Simulation summary

Q: What does PBE+D3(BJ) give for As substituting for S (next to 3 Nb) in TaNbS2Se2 [P3m1] (12.5% As)?
A: The cell length a is 3.382 Å, the c is 12.24 Å, the ⟨d⟩ from the doped site to its 3 NNs is 2.554 Å and the change in average atomic volume is 0.403 %.

Q: What does DFT-HSE06 give for ordered Hf0.5Ti0.5O2 [I41md, #109]?
A: The calculated minimum direct energy gap is 4.160 eV.

Q: What does MACE-MPA-0 (machine-learned potential) give for CaCH2O3Cl [C2/m]?
A: The cell volume per atom is 12.5 Å^3/atom.
In experiments on it, the volume is 11.88 Å³/atom (diffraction).

Task: estimate the PBE+D3(BJ) result for a sheet of In2TeSe [R3m] (2 layers) (remark: doubtful).
Answer: E_vac − E_VBM 5.07 eV

Q: What does DFT (LDA) give for a nanosheet of 1T'-tantalum ditelluride (1 layer thick)?
A: The workfunction is 4.84 eV.

Task: estimate the DFT-r2SCAN result for the (11-20) surface of Ge5Si [P3m1] (8.1 Å film, hydrogen-capped).
Answer: calculated minimum direct energy gap 1.497 eV

Task: estimate the DFT-r2SCAN result for the (100) surface of CoNiSi4 [Pmmn] (5.6 Å film) (remark: doubtful: it includes the strain energy of another functional's geometry).
Answer: γ_surf 1.81 J/m²

Task: estimate the PET-OMat-S (machine-learned potential) result for the (11-20) surface of lanthanum yttrium oxide (LaYO3) [P3m1, #156] (film thickness 3.8 Å).
Answer: γ_surf 0.88 J/m²

Q: What does DFT-r2SCAN give for the (010) surface of LiZrNbCu [Pmm2] (6.5 Å film)?
A: The workfunction is 3.94 eV.

Q: What does DFT-r2SCAN give for a neutral Ga-on-Ag antisite in AgGaO2 [P3m1] (36-atom cell, from the pure elements)?
A: The formation enthalpy is -2.93 eV.

Task: estimate the DFT-PBE result for Co2HfSi2(100) surface [I4/mmm, #139] (film thickness 7.4 Å).
Answer: workfunction 4.60 eV

Task: estimate the DFT-r2SCAN result for a neutral La interstitial in hexagonal La2O3 [P-3m1] (30-atom cell) (remark: doubtful: the moment doesn't fit the electron count, so bands are partly filled on this k-mesh).
Answer: total spin magnetic moment of the cell 0.625 Bohr magnetons and max. atomic spin moment m_s 0.069 Bohr magnetons

Q: What does DFT-PBEsol give for CCrN3Ti3(010) surface [Cm, #8] (film thickness 7.5 Å)?
A: The near-Fermi-level density of states (DOS, window half-width ≈ 0.2 eV) is 0.451 states/eV per atom, the degree of spin polarisation around E_F is -5.06 % and the max. atomic spin moment m_s is 1.452 Bohr magnetons.

Q: What does rSCAN give for tellurium-I(0001) surface (film thickness 17.9 Å) (remark: doubtful: it includes the strain energy of another functional's geometry)?
A: The γ_surf is 0.48 J/m².

Task: estimate the DFT-PBE result for a Sn substitutional on Ti in a sheet of titanium(III) chloride (TiCl3) (1 out of 8).
Answer: E_vac − E_VBM 5.36 eV

Task: estimate the DFT (LDA) result for ordered InSb0.5As0.5 [P-4m2, #115].
Answer: cell volume per atom 30.8 Å^3/atom

Task: estimate the DFT-r2SCAN result for CuNiRu(110) surface [I4mm, #107] (film thickness 9.1 Å) (remark: doubtful: it includes the strain energy of another functional's geometry).
Answer: γ_surf 2.42 J/m²

Task: estimate the MEAM (force field) result for Fe2Mn(001) surface [I4/mmm, #139] (film thickness 21.1 Å).
Answer: γ_surf 2.30 J/m²

Task: estimate the DFT-PBEsol result for CeOSbZn(100) surface [P4/nmm, #129] (film thickness 8.2 Å).
Answer: near-Fermi-level density of states (DOS, window half-width ≈ 0.2 eV) 1.548 states/eV per atom, degree of spin polarisation around E_F 94.73 % and max. atomic spin moment m_s 0.874 Bohr magnetons

Task: estimate the DFT-PBEsol result for L10-ordered GaMn(110) surface (film thickness 3.8 Å).
Answer: workfunction 4.54 eV

Q: What does DFT-PBEsol give for a Ta substitutional on Sn in GeO8Si2Sn [Pm, #6] (1 out of 4) (remark: doubtful: the moment doesn't fit the electron count, so bands are partly filled on this k-mesh)?
A: The total spin magnetic moment of the cell is 0.888 Bohr magnetons and the max. atomic spin moment m_s is 0.498 Bohr magnetons.

Task: estimate the DFT-PBE result for HfN3Zr2 [Pmmn, #59].
Answer: cell length a 3.232 Å, length of lattice vector b 4.577 Å, c 9.719 Å, density 9.307 g/cm³, mean NN distance 2.270 Å and minimum interatomic distance 2.248 Å

Task: estimate the DFT-PBEsol result for vacancy-ordered double perovskite Cl6Rb2W [Fm-3m, #225].
Answer: near-Fermi-level density of states (DOS, window half-width ≈ 0.2 eV) 1.151 states/eV per atom

Q: What does HSE06@PBE give for 2H-AlAuO2 [P63/mmc, #194]?
A: The calculated energy band gap is 1.54 eV.

Q: What does HSE06@PBE give for Zn substituting for Cd (next to 4 Se) in Cd3Se2Te [P63mc] (1 in 18)?
A: The calculated widest DOS gap near the Fermi level E_F is 0.808 eV and the calculated energy of the lowest unoccupied state relative to the highest occupied state is 0.808 eV.

Q: What does DFT-PBE give for CoRh(10-10) surface [R-3m, #166] (film thickness 4.6 Å)?
A: The workfunction is 4.75 eV.

Q: What does EAM (force field) give for the (001) surface of Ni2Cu3 [C2/m] (7.9 Å film)?
A: The γ_surf is 2.86 J/m².

Task: estimate the PW91 result for a sheet of Ge2PBr (under +2% of biaxial strain in its plane).
Answer: calculated widest DOS gap near the Fermi level E_F 1.057 eV and calculated energy of the lowest unoccupied state relative to the highest occupied state 1.057 eV

Q: What does DFT-PBE give for orthorhombic zinc silicon nitride(010) surface (film thickness 6.3 Å)?
A: The conduction band minimum below the vacuum level is 3.75 eV.

Task: estimate the vdW-DF-C09 result for orthorhombic-I hafnium dioxide(001) surface (film thickness 10.1 Å).
Answer: conduction band minimum below the vacuum level 3.90 eV
In experiments on HfO2 (phase not stated), the electron affinity is 2.5 eV.

Q: What does DFT-r2SCAN give for the (10-10) surface of Hf3As2S3 [P-62m] (6.2 Å film) (remark: doubtful: it includes the strain energy of another functional's geometry)?
A: The γ_surf is 1.71 J/m².

Q: What does r2SCAN+rVV10 give for Al3GaSSeTe2 [P3m1, #156]?
A: The hole eff. mass (directional harmonic avg.) is 0.290 mₑ.